* KAlS2 in C2, neutral native K interstitial, supercell of 32 atoms: rMS-RPBEl largest spin moment on one atom 0.019 μB
* quartz (SiO2) in P3221, Nb incorporated on the Si sublattice, site fraction 1/9: DFT (LDA) (remark: doubtful: differences from other cells or methods may come from unequal k-meshes, smearings or other settings) largest spin moment on one atom 0.628 μB
* CrI3 in P-31m: r2SCAN+D3(BJ) largest spin moment on one atom 3.164 μB; vs lab value: CrI3 (R-3): ordered moment 3 μB (for Cr, 4 K, neutron powder diffraction)
* (010)-oriented Sr2UCu2S5 surface in C2/m, d_slab = 7.8 Å: DFT-HSE06 largest spin moment on one atom 2.394 μB
* Ba2CaRuO6 in I4/m: HISS (remark: not the ground state) largest spin moment on one atom 1.266 μB
* Li4NbFe3O12 in P2: DFT-r2SCAN (remark: not the ground state) largest spin moment on one atom 2.359 μB
* BaNi2P2O8 in R-3: DFT-r2SCAN (remark: not the ground state) largest spin moment on one atom 1.687 μB; vs lab value: ordered moment 2 μB (for Ni, 4.2 K, neutron diffraction)
* Ta2WVS8 in Pmm2: HISS largest spin moment on one atom 1.722 μB
* CdCrF6 in R-3: LDA+U largest spin moment on one atom 1.910 μB
* WFePd6 in P4/mmm: DFT-r2SCAN largest spin moment on one atom 3.546 μB
* (110)-oriented UTi2O6 surface in C2/m, d_slab = 13.7 Å: optPBE-vdW largest spin moment on one atom 1.804 μB
* ilmenite NiTiO3: rVV10+U (remark: not the ground state) largest spin moment on one atom 1.806 μB; vs lab value: ordered moment 2.25 μB (for Ni)
* W3VS5Se3 in P3m1: HSE06+D3(BJ) largest spin moment on one atom 1.117 μB
* BaNi2As2O8 in R-3: r2SCAN+rVV10 largest spin moment on one atom 1.689 μB; vs lab value: ordered moment 2 μB (for Ni, 4.2 K, neutron diffraction)
* TlFeBr4 in Pnna: DFT-HSE06 (remark: not the ground state) largest spin moment on one atom 4.004 μB
* Ag2CO3 in P21/m, Ru incorporated on the Ag sublattice, site fraction 1/12: SCAN+rVV10 (remark: doubtful: differences from other cells or methods may come from unequal k-meshes, smearings or other settings) largest spin moment on one atom 2.159 μB
* FeSO4F in C2/c: MGGAC (remark: not the ground state) largest spin moment on one atom 4.319 μB; vs lab value: ordered moment 4.32 μB (for Fe, 2 K, neutron powder diffraction)
* In18Ga6SbSe23 in P31m: vdW-DF2 (remark: doubtful) largest spin moment on one atom 0.018 μB
* Y6MoO12 in R-3, Hf incorporated on the Y sublattice, site fraction 1/12: WC (remark: doubtful: differences from other cells or methods may come from unequal k-meshes, smearings or other settings) largest spin moment on one atom 0.751 μB
* (100)-oriented YMoO3 surface in Pnma, d_slab = 8.8 Å: DFT-r2SCAN (remark: not the ground state) largest spin moment on one atom 1.846 μB
* (11-20)-oriented CoAgCu5 surface in R3m, d_slab = 5.2 Å: DFT-PBEsol largest spin moment on one atom 1.857 μB
* YCuF6 in R-3: MGGAC largest spin moment on one atom 1.264 μB
* RbCrCl3 in C2/c: GAM (remark: not the ground state) largest spin moment on one atom 3.793 μB
* VSnPtSe6 in Cm, sheet, 2-layer-thick film: HSEsol (remark: doubtful: the run may have ended in a false, metastable or unconverged electronic or spin state) largest spin moment on one atom 1.732 μB
* Mg3Ni5O8 in R-3m: vdW-DF2 (remark: not the ground state) largest spin moment on one atom 1.552 μB
* Nb2VO6 in C2/m: DFT-r2SCAN largest spin moment on one atom 2.579 μB
* UWB4 in Cmmm: DFT-PBEsol (remark: doubtful) largest spin moment on one atom 0.515 μB
* ferropseudobrookite (FeTi2O5): DFT-PBEsol largest spin moment on one atom 3.420 μB
* Mn2Cr3FeO8 in R-3m: DFT-r2SCAN largest spin moment on one atom 4.058 μB
* sanguite (KCuCl3) in P21/c, (001) slab, d_slab = 8.6 Å: DFT-PBEsol (remark: not the ground state; doubtful) largest spin moment on one atom 0.192 μB
* Mg5ZnO6 in R32, neutral Mg vacancy (site 1 of 2), supercell of 48 atoms: DFT-r2SCAN largest spin moment on one atom 0.329 μB
* Sr3CaS4 in Cmmm, N incorporated on the S sublattice (next to 1 Ca and 5 Sr), site fraction 1/16: DFT-r2SCAN (remark: doubtful: two programs disagree under PBEsol) largest spin moment on one atom 0.870 μB